According to HSE06, FeHfMgSc (110) (P4mm, tetragonal) (6.5 Å thick film) has an electron work function of 3.81 eV.
At the PBEsol level, CsK2O4Os (100) (I-4m2, tetragonal) (16.0 Å thick film) shows a total magnetic moment per atom of 0.12 Bohr magnetons per atom.
According to PBEsol, neutral V_Br in BrMo3S3 (R-3, rhombohedral) (28-atom host supercell, chemical potentials taken from the elemental phases) has a ΔE_f of 3.41 eV.
At the MS-PBEl level, Co_Zn in chalcopyrite As2SnZn (sublattice concentration 1/10) shows a cell spin magnetic moment of 3.002 Bohr magnetons and a largest local magnetic moment (spin contribution) of 2.162 Bohr magnetons.
According to MACE-MPA-0 (machine-learned potential), reidite (O4SiZr) has an elastic stiffness constant C44 of 80.06 GPa, a ν_VRH of 0.312, a polycrystalline longitudinal sound velocity of 8.306 km/s, an aggregate shear-wave velocity V_S of 4.343 km/s and a Θ_D (elastic) of 665.7 K. As measured, O4SiZr (metamict zircon) has a transverse speed of sound of 4.086 km/s (298 K, metamict, Hill average of single-crystal constants, ultrasonic pulse). As measured, O4SiZr (phase not stated) has a Poisson's ratio of 0.25 (298 K). As measured, O4SiZr (zircon, I41/amd) has a Debye temperature of 725 K (from elastic constants set iii). As measured, O4SiZr (zircon, metamict) has a longitudinal speed of sound of 8.308 km/s (single crystal, 298 K, metamict (radiation-damaged), Hill average from single-crystal elastic constants, ultrasonic pulse).
At the PBEsol+DMFT level, GaIrMgNi (F-43m, cubic) shows a long-time d-shell moment in the paramagnet (maximum over sites) of 0.091 Bohr magnetons and a largest instantaneous d-shell moment m_inst of 0.935 Bohr magnetons.
According to HSE06, AgCs2NbS4 (Fddd, orthorhombic) has an atomic volume of 34.0 Å3/atom. Measurements on it find a volume of 32.21 Å³/atom (diffraction).
According to HSE06, BrCa2Cl4Cs4I3 (Amm2, orthorhombic) has a theoretical VBM–CBM gap of 5.34 eV.